DFT results

With DFT-r2SCAN, we obtain for Ni₅Ru₃Ge₂Si₂ [#156] ((0001) biaxial strain, ε = -0.8%) a calculated band-gap energy of 0.00 eV.
Calculations on Ga₉ScLu₂ [#164] with PET-MAD-S 1.6 (machine-learned potential) (remark: without LO-TO splitting) yield a highest-frequency Γ mode without LO–TO splitting of 240 cm-1.
Experimentally, InP (F-43m) has a volume of 25.27 Å³/atom (diffraction). Calculations on InP with Vashishta (force field) yield a volume of 25.3 A^3/atom.
With MACE-MPA-0 (machine-learned potential), we obtain for Zn₃Cd₂Se₃Te₂ [#160] (remark: without LO-TO splitting) a highest-frequency Γ mode without LO–TO splitting of 212 cm-1.